Calculated properties

HSEsol+SOC gives Ti2W3C5 (space group Amm2) a density of states N(E) averaged over approximately E_F ± 0.2 eV of 0.476 states/eV per atom.
TPSS predicts that A15 Mo3Ir has an average volume per atom of 15.4 Å³ per atom.
rVV10 predicts that InBiS3 (space group C2/m) has a conduction-band effective mass of 0.38 m0.
DFT (LDA) predicts that ordered Cs0.5Rb0.5Cl (space group P4/mmm, No. 123) has a conduction-band effective mass of 0.33 m0.
OFR2 predicts that Sr2PbO4-type Cd2SnO4 has a theoretical energy band gap of 0.55 eV.
DFT-PBEsol predicts that Cd1 Ga4 P4 Se1 (space group R3m, No. 160) (remark: doubtful) has an average ε_∞ of 10.39 and a directionally averaged long-wavelength refractive index of 3.223.
DFT-HSE06 predicts that FeSi-type RuSi (space group P213) (+2.25% biaxial strain in the (001) plane) has a theoretical direct band gap of 0.822 eV, a ΔE vs. the undeformed cell of 13.56 meV/atom and a mean in-plane stress σ_∥ (positive = tensile) of 7.469 GPa. In the lab, unstrained RuSi (P213) shows a band gap of 0.26 eV (electrical transport).
DFT-r2SCAN predicts that Al5 N3 P2 (space group R3m, No. 160) has a theoretical density of 2.840 g/cc, a ⟨d_NN⟩ of 2.005 Å, a cell length a of 3.375 Å, a c lattice constant of 42.48 Å and a first-shell ⟨d⟩ at the Al site of 2.057 Å.
DFT-PBEsol gives Nb2Ni3RhAl6 (space group I4mm) an average volume per atom of 13.5 Å³ per atom.
PET-OMAD-S (machine-learned potential) gives Cd1 Te1 (remark: without LO-TO splitting) a highest phonon wavenumber at q = 0 (without LO–TO splitting) of 143 cm⁻¹. When Cd1 Te1 (F-43m) is measured, the highest zone-centre phonon is 141 cm⁻¹ (Raman scattering).
PET-OMAD-S (machine-learned potential) gives LaPtSi3 (space group I4mm) an E_form of -0.90 eV per atom.
DFT-PBEsol predicts that β-cristobalite SiO2 (space group I-42d, No. 122) (+1% [100] uniaxial strain) has an average volume per atom of 15.5 Å³ per atom. In experiments on unstrained SiO2 (P3121), the volume is 12.62 Å³/atom (diffraction).